(10-10) Hf3PtAl3Ge2 surface [P-62m], slab thickness = 17.6 Å; HSE06; theoretical bandgap 0.00 eV
(010) BaMgS2 surface [Pmmn], slab thickness = 12.5 Å; HSE06; theoretical bandgap 3.01 eV
Mg3Zn3Ga2 [Cmcm]; WC; theoretical bandgap 0.00 eV
Rb2ZrCl4Br2 [C2/m]; HSEsol; theoretical bandgap 4.50 eV [experiment: Rb2ZrCl4Br2 (alloy, Fm-3m): optical gap = 3.78 eV (optical band gap)]
InGa5Te4S2 [Cm], sheet, 3 layers; BEEF-vdW; theoretical bandgap 1.05 eV
LaGe [P21/m]; vdW-DF-C09; theoretical bandgap 0.00 eV [experiment: LaGe (Pnma): band gap = 0 eV (metallic, no gap)]
MgPb4Se5 [C2/m]; r2SCAN+rVV10; theoretical bandgap 0.85 eV
(001) NaMoF6 surface [Fm-3m], slab thickness = 8.3 Å; SCAN+rVV10; theoretical bandgap 0.65 eV
(010) TiSi3C4 surface [Cm], slab thickness = 6.3 Å; HSEsol; theoretical bandgap 2.08 eV
(100) Cs2RhF4Cl2 surface [I4/mmm], slab thickness = 10.4 Å; HSE03; theoretical bandgap 1.72 eV
Cs4Mg2Pb2As3P [Fmm2]; HSE06; theoretical bandgap 0.00 eV
(11-20) BaMgAu2 surface [R-3m], slab thickness = 14.1 Å; PBEsol; theoretical bandgap 0.00 eV
(11-20) AgSn2Sb surface [R-3m], slab thickness = 4.2 Å; r²SCAN; theoretical bandgap 0.00 eV
HfSe [I41md], (100) surface, 10.6 Å film; TASK; theoretical bandgap 0.18 eV
Ca2WO5 [C2], (001) surface, 10.7 Å film; HSEsol; theoretical bandgap 5.06 eV
Hf2ZrNbS8 [Pm], free-standing 2D crystal, 2-layer; rVV10; theoretical bandgap 0.00 eV